First-principles data

crystal; symmetry; case; functional; remark; highest-frequency Γ mode without LO–TO splitting [cm⁻¹]; measured
In2GaYN4; Pm; -; PBEsol; without LO-TO splitting; 630; -
KLaHfBiO6; F-43m; -; MACE-MPA-0 (machine-learned potential); without LO-TO splitting; 756; -
LaRhSi3; I4mm; [100]–[001] shear strain: +1.2%; PET-MAD-S 1.6 (machine-learned potential); without LO-TO splitting; 339; -
BiSbS2I2; Pmn21; -; SevenNet-0+D3(BJ) (machine-learned potential); without LO-TO splitting; 280; -
W3Ni; Pm-3m; -; PBEsol; without LO-TO splitting; 227; -
GeSnO2; P4mm; -; optB88-vdW; without LO-TO splitting; 398; -
KBiO2; R-3m; -; PBE+D4; without LO-TO splitting; 395; -
CoCl2; -; two-dimensional structure, uniaxial strain of +1.5% parallel to the shortest primitive vector, no Poisson relaxation; PBEsol; without LO-TO splitting; 261; -
wurtzite SiGe; P63mc; (0001) plane strained biaxially by -1.6%; PBE; without LO-TO splitting; 412; Si0.5Ge0.5 (diamond-type random alloy, Fd-3m): highest zone-centre phonon = 490 cm⁻¹ (film, 300 K, Raman scattering)
Sc3LuN; Pm-3m; constrained to the Sc3InN lattice; PBEsol; without LO-TO splitting; 424; -
WMoS4; P-6m2; +2% axial strain along [11-20] at fixed cross-section; PBE+D3(BJ); without LO-TO splitting; 462; -
O3-type NaCrS2; -; -; r2SCAN; without LO-TO splitting; 343; -
PtCuAl; P3m1; 9 GPa; r2SCAN; without LO-TO splitting; 381; -
Hf4WC5; R-3m; -; MACE-MPA-0 (machine-learned potential); without LO-TO splitting; 685; -
HgZnTe2; P3m1; -; Stillinger-Weber (force field); without LO-TO splitting; 266; -
IrAl2; P4/mmm; +1.5% axial strain along [110] at fixed cross-section; PBEsol; without LO-TO splitting; 370; -
epsilon-FeSi; P213; +2.4% uniaxial strain along [001]; PBEsol; without LO-TO splitting; 475; unstrained FeSi (cubic, P213): highest zone-centre phonon = 466 cm⁻¹ (single crystal, 20 K, infrared reflectivity with Kramers-Kronig analysis)
CoNiSi; F-43m; constrained to the PtNiSi lattice; PET-OMat-S (machine-learned potential); without LO-TO splitting; 250; -
RbCaHfNbO6; F-43m; -; PBEsol; without LO-TO splitting; 877; -
L10 CoNi; -; 15 GPa; r2SCAN; without LO-TO splitting; 313; -
Li2VNbO6; R-3; constrained to the Li2TaNbO6 lattice; PBEsol; "doubtful: a control may not isolate what it is meant to, or may not be quite as described; without LO-TO splitting"; 818; -
PdHf2; Fm-3m; -; PBE; without LO-TO splitting; 145; -
SnWO5; I4mm; -; PET-MAD-S 1.6 (machine-learned potential); without LO-TO splitting; 1033; -
diamond cubic Si; Fd-3m; -; optB88-vdW; without LO-TO splitting; 508; highest zone-centre phonon = 520.2 cm⁻¹ (diamond, single crystal, 298 K, Raman scattering)